r2SCAN+rVV10 predicts that CsGa<sub>3</sub>Sb<sub>4</sub> in C222 has a volume of 32.5 Å³/atom.
r2SCAN+rVV10 gives LiPtSbS<sub>3</sub> in P2<sub>1</sub>2<sub>1</sub>2<sub>1</sub> a volume of 20.4 Å³/atom.
HSE06 gives Be2PN3 in Cc a volume of 7.7 Å³/atom.
r²SCAN predicts that AgScV2Te4 in R3m has a volume of 26.2 Å³/atom.
r²SCAN gives Cr3Si-type Nb<sub>3</sub>Sb a volume of 18.4 Å³/atom. Experiment gives Nb3Sb (Pm-3n) a volume of 18.19 Å³/atom (diffraction).
r2SCAN+rVV10 predicts that barium zirconate (BaZrO<sub>3</sub>) in R-3 (no spin) has a volume of 16.2 Å³/atom. Experiment gives BaZrO3 (Pm-3m) a volume of 14.73 Å³/atom (diffraction).
r2SCAN+rVV10 predicts that AlZrTe in P4/nmm has a volume of 22.2 Å³/atom.
HSE06 gives K<sub>4</sub>Zn<sub>7</sub>Sn<sub>6</sub>Sb<sub>10</sub> in P-4 a volume of 30.9 Å³/atom.
r²SCAN predicts that YPdGa<sub>2</sub> in Cmcm has a volume of 18.3 Å³/atom.
HSE06 gives Cs<sub>3</sub>CuSn<sub>4</sub> in Pmmn a volume of 43.5 Å³/atom.
r²SCAN predicts that AcTaO<sub>4</sub> in P2<sub>1</sub>/c has a volume of 14.3 Å³/atom.
r2SCAN+rVV10 gives Ag<sub>3</sub>Ge<sub>5</sub>P<sub>6</sub> in I-43m a volume of 19.6 Å³/atom. When it is measured, the volume is 19.64 Å³/atom (diffraction).
r²SCAN gives AgCu<sub>2</sub>VSe<sub>4</sub> in P-42m a volume of 23.9 Å³/atom.
r²SCAN gives LiMgZnNb<sub>4</sub>N<sub>7</sub> in R3m a volume of 10.5 Å³/atom.
r2SCAN+rVV10 gives Y<sub>4</sub>CoAl<sub>3</sub>W<sub>4</sub>O<sub>24</sub> in P1 a volume of 10.9 Å³/atom.
r2SCAN+rVV10 gives HgGa<sub>2</sub>Si<sub>6</sub>Se<sub>2</sub> in P-3m1 a volume of 22.9 Å³/atom.
r2SCAN+U predicts that Ba<sub>2</sub>TaVO<sub>6</sub> in I4/mmm has a volume of 13.3 Å³/atom.
r²SCAN gives HgAsP in Pna2<sub>1</sub> a volume of 25.1 Å³/atom.
r²SCAN predicts that Li<sub>4</sub>B<sub>3</sub>C<sub>5</sub> in Cmm2 has a volume of 7.3 Å³/atom.
r²SCAN gives Hg<sub>2</sub>Cd in Pnnm a volume of 24.1 Å³/atom.
r²SCAN predicts that silicon carbide (SiC) in Pbca has a volume of 10.5 Å³/atom. In experiments on SiC (R3m), the volume is 10.36 Å³/atom (diffraction).
r2SCAN+rVV10 gives K2Cd2W2Te4Br3Cl3 in P3 a volume of 28.9 Å³/atom.
r2SCAN+rVV10 gives W<sub>2</sub>MoS<sub>6</sub> in P6<sub>3</sub>/mcm a volume of 18.3 Å³/atom.
r²SCAN gives Mo4ReN3 in P3m1 a volume of 11.4 Å³/atom.